r2SCAN run on V₄MoRu₃ in Pmmm finished: optical reflectivity R at 450 nm = 63 %, optical reflectivity R at 550 nm = 61 %, optical reflectivity R at 633 nm = 62 %, optical reflectivity R at 650 nm = 63 %
r2SCAN run on VPd₁₂Ag₃ in P4/mmm finished: atomic volume = 15.2 Å³ per atom
r2SCAN+rVV10 run on KNa₂GdI₆ in C2 finished: E_form = -1.55 eV/atom
r2SCAN shifted to the HSE06 gap run on SrAuF6 in P-1 finished: index of refraction at 41° to the b-axis for a wavelength of 589 nm = 1.80, refractive index n at 10° from [100] (λ = 589 nm) = 1.83, index of refraction at 49° to the b-axis for a wavelength of 589 nm = 2.38
r2SCAN+U run on Li2CrTiO4 in Pnma finished: atomic volume = 9.1 Å³ per atom
r2SCAN run on K2Cu3Ge5O14 in P-1 finished: shear modulus μ = 33.5 GPa, E = 84.8 GPa, Poisson's ratio = 0.26, D_calc = 4.36 g/cm^3, bulk modulus under hydrostatic loading = 54.3 GPa, A^U = 1.5
r2SCAN run on LaPt5Si2 in Immm finished: electric field gradient Vzz at La = 7.68 ×10²¹ V/m², asymmetry parameter η of the La EFG tensor = 0.56, La quadrupolar coupling magnitude = 38.3 MHz, highest pure quadrupole resonance frequency of lanthanum = 7.93 MHz, electric field gradient Vzz at Si = 3.69 ×10²¹ V/m², asymmetry parameter η of the Si EFG tensor = 0.02
r2SCAN run on NaCmNb₄O₁₂ in I4/mmm finished: Nb quadrupolar coupling magnitude = 27.1 MHz, highest pure quadrupole resonance frequency of niobium = 4.44 MHz
r2SCAN run on ScZr₁₄Ti in Amm2 finished: Sc 3d partial density of states at the Fermi level per eV per Sc atom = 0.75, Zr 4d partial density of states at the Fermi level per eV per Zr atom = 1.06, Ti 3d partial density of states at the Fermi level per eV per Ti atom = 1.06
r2SCAN+U run on CdMoF6 in R-3 finished: ⟨q_Bader⟩(Cd) = 1.57 e, ⟨q_Bader⟩(Mo) = 2.66 e, ⟨q_Bader⟩(F) = -0.71 e
r2SCAN run on ScZrIrZn in F4̄3m finished: atomic volume = 17.8 Å³ per atom
r2SCAN run on PbTaSe₂ in P6̄m2 finished: interband ε2 at 0.5 eV = 16, interband ε2 at 0.75 eV = 18, interband ε2 at 1 eV = 21, interband ε2 at 1.25 eV = 14, interband ε2 at 1.5 eV = 10, interband ε2 at 2 eV = 11
r2SCAN+rVV10 run on FrPdTe in C2/m finished: Pd 4d partial density of states at the Fermi level per eV per Pd atom = 0.34, Te 5s partial density of states at the Fermi level per eV per Te atom = 0.013, Te 5p partial density of states at the Fermi level per eV per Te atom = 0.46
r2SCAN+rVV10 run on NiPdTe4 in P2/m finished: optical reflectivity R at 450 nm = 66 %, optical reflectivity R at 550 nm = 72 %, optical reflectivity R at 633 nm = 74 %, optical reflectivity R at 650 nm = 74 %
r2SCAN+rVV10 run on Ag2TaBr8 in P2/m finished: atomic volume = 29.0 Å³ per atom
r2SCAN run on InGa7Sn2 in Cmmm finished: real part of the relative permittivity at 633 nm = -36, dielectric loss factor ε″ at 633 nm wavelength = 26
r2SCAN run on NdCuOTe in P4/nmm finished: n(Nd 5d) per atom summed over filled states = 1.4, normalized first moment of the occupied Nd 5d projected density of states about the VBM = -4.48 eV, n(Cu 3d) per atom summed over filled states = 9.9, normalized first moment of the occupied Cu 3d projected density of states about the VBM = -2.45 eV, n(O 2p) per atom summed over filled states = 4.8, normalized first moment of the occupied O 2p projected density of states about the VBM = -4.21 eV
r2SCAN shifted to the HSE06 gap run on Rb₂HgCdF₆ in Fm3̄m finished: static refractive index n(0) = 1.55, ε∞ = 2.40, index of refraction at 589 nm = 1.57, Abbe coefficient = 48, photon energy at which the direct absorption coefficient reaches 1 μm⁻¹ = 5.63 eV, calculated blueshift of the absorption onset from the bandgap = 2.03 eV
r2SCAN+rVV10 run on La₆BiSe₅ in C2/m finished: interband ε2 at 0.5 eV = 44, interband ε2 at 0.75 eV = 11, interband ε2 at 1 eV = 5.0, interband ε2 at 1.25 eV = 2.8, interband ε2 at 1.5 eV = 2.4, interband ε2 at 2 eV = 2.5
r2SCAN run on gallium sesquioxide (Ga₂O₃) in P6₃/mmc finished: elastic constant C11 = 342 GPa, elastic constant C12 = 232 GPa, elastic constant C13 = 115 GPa, elastic constant C33 = 351 GPa, elastic constant C44 = 104 GPa
HSE06 run on FeRuBr₆ in Cm finished: calculated VBM–CBM gap = 1.61 eV
r2SCAN run on ScRhInAl₄ in P4/mmm finished: density of states at the Fermi energy = 0.28 per eV per atom
r2SCAN run on CrCo3 in Pmmn finished: n(Cr 3d) per atom summed over filled states = 5.1, chromium 3d band centre (filled states only, Fermi level at zero) = -2.75 eV, n(Co 3d) per atom summed over filled states = 7.8, cobalt 3d band centre (filled states only, Fermi level at zero) = -2.71 eV
HSE06 run on wurtzite-stannite Cu₂MgSiS₄ finished: calculated VBM–CBM gap = 3.07 eV [measured: band gap = 3.2 eV (orthorhombic)]
r2SCAN run on ScW₃B₄ in Pmm2 finished: mean Sc Bader volume = 9.0 Å3, mean W Bader volume = 13.9 Å3, mean B Bader volume = 8.9 Å3
r2SCAN+U run on dicobalt diphosphate (Co₂P₂O₇) in C2/c finished: atomic volume = 11.3 Å³ per atom [measured: Co2P2O7 (P21/c): volume = 10.99 Å³/atom (173 K, diffraction)]
r2SCAN run on CaAgAu₂Ga₂ in P3̄m1 finished: n(Ag 4d) per atom summed over filled states = 9.8, silver 4d band centre (filled states only, Fermi level at zero) = -5.05 eV, n(Au 5d) per atom summed over filled states = 9.6, gold 5d band centre (filled states only, Fermi level at zero) = -5.13 eV, n(Ga 4s) per atom summed over filled states = 1.5, gallium 4s band centre (filled states only, Fermi level at zero) = -6.44 eV
r2SCAN run on Ni₂Ir in Immm finished: ρλ along the worst axis = 12.0 ×10⁻¹⁶ Ω m², current spin polarization = 25 %
r2SCAN+rVV10 run on CaAg₂GeSe₄ in Pmn2₁ finished: c-axis hole effective mass = 1.0 m_e, hole effective mass along the a axis = 1.6 m_e, hole effective mass along b = 2.5 m_e
r2SCAN+rVV10 run on C₁₄H₁₁NO₂ in P1̄ finished: atomic volume = 9.3 Å³ per atom
r2SCAN run on Mg₂In₈Al in P4/mmm finished: volume-normalised absorption cross-section of a small spherical particle in water over 400–700 nm = 4.5 μm²/μm³, volume-normalised absorption cross-section of a small spherical particle in water over 700–1350 nm = 1.2 μm²/μm³
r2SCAN run on Hf₃Ti₄Sn₂ in C2/m, Sn-119 Mossbauer data finished: Sn IS vs. CaSnO₃ or SnO₂ = 1.50 mm/s, Sn Mössbauer ΔEQ = -0.32 mm/s, electric field gradient Vzz at Sn = 3.88 ×10²¹ V/m², asymmetry parameter η of the Sn EFG tensor = 0.09